DFT results

SiGe (P3m1) was studied in DFT-PBEsol, where its average volume per atom equals 21.2 Å^3/atom. Within DFT-r2SCAN, LiZnAuSn (F4̄3m) (under an applied pressure of 6 GPa) is found to have an average volume per atom of 16.3 Å^3/atom. Within WC, Ti₃AlC (Pm3̄m) is found to have an average volume per atom of 14.2 Å^3/atom. In the lab, unstrained CdS (P63mc) shows a volume of 25.12 Å³/atom (diffraction). wurtzite cadmium(II) sulfide (P6₃mc) ((0001) in-plane biaxial strain of +2%) was studied in DFT-PBE, where its average volume per atom equals 26.7 Å^3/atom. MgZnO₂ (P3m1) (under an applied pressure of 7.5 GPa) was studied in rigid-ion Morse (force field), where its average volume per atom equals 11.3 Å^3/atom. Within DFT-PBE, In₂GaAlO₆ (R3) (uniaxial strain ∥ [11̄00]: -1.2%) is found to have an average volume per atom of 11.0 Å^3/atom. Within SevenNet-0 (machine-learned potential), Ni₅Cu₃In₄ (P3m1) (uniaxial strain ∥ [0001]: +2%) is found to have an average volume per atom of 14.3 Å^3/atom. NaAgGeO₃ (Pmm2) was studied in DFT-PBE, where its average volume per atom equals 14.9 Å^3/atom. Ti₂Nb₃N₅ (C2/m) was studied in PET-MAD-S 1.6 (machine-learned potential), where its average volume per atom equals 10.3 Å^3/atom. MoReS₄ (Cm) was studied in PBE+D3(BJ), where its average volume per atom equals 17.1 Å^3/atom. Within PET-OMAD-S (machine-learned potential), KSrBr3 (P4/mbm) is found to have an average volume per atom of 37.5 Å^3/atom. Within rev-vdW-DF2, HfSSe (P3m1) ((0001) in-plane biaxial strain of -1.5%) is found to have an average volume per atom of 23.0 Å^3/atom. Within revPBE, Hf₂ZrTiSe₈ (P4̄2m) is found to have an average volume per atom of 24.3 Å^3/atom. Within DFT-PBE, Mg2PtPd (Fm-3m) (+0.5% uniaxial strain along [111]) is found to have an average volume per atom of 16.0 Å^3/atom. Within DFT-PBE, Hg₇S₅Se₂ (R3m) is found to have an average volume per atom of 28.3 Å^3/atom. Experimentally, unstrained Sb2Te3 (R-3m) has a volume of 31.97 Å³/atom (302 K, diffraction). Within PBE+D3(BJ), antimony tritelluride (R3̄m) ((0001) in-plane biaxial strain of -1%) is found to have an average volume per atom of 31.2 Å^3/atom. hafnium titanate (I4₁md) ((001) in-plane biaxial strain of +2.25%) was studied in TPSS, where its average volume per atom equals 12.0 Å^3/atom. In experiments on TbMnO3 (Pnma), the volume is 11.43 Å³/atom (diffraction). o-terbium manganite was studied in PBE+U, where its average volume per atom equals 11.8 Å^3/atom. Ge₄S₂SeTe (I4̄m2) was studied in MACE-MPA-0 (machine-learned potential), where its average volume per atom equals 22.6 Å^3/atom. Li2TaNbO6 (C2/m) (-2.4% uniaxial strain along [100]) was studied in DFT-PBEsol, where its average volume per atom equals 11.7 Å^3/atom. Within DFT-PBEsol, CaZn3O4 (I-42m) (-0.5% uniaxial strain along [100]) is found to have an average volume per atom of 13.0 Å^3/atom. Experimentally, unstrained Zr3GeO8 (I-42m) has a volume of 10.91 Å³/atom (diffraction). Zr₃GeO₈ (I4̄2m) ((001) in-plane biaxial strain of +0.8%) was studied in DFT-PBE, where its average volume per atom equals 11.3 Å^3/atom. niobium monophosphide (I4₁md) was studied in DFT-r2SCAN, where its average volume per atom equals 16.0 Å^3/atom. Within rigid-ion Morse (force field), GeSiO₄ (Cmmm) (uniaxial strain ∥ [100]: +1%) is found to have an average volume per atom of 8.9 Å^3/atom.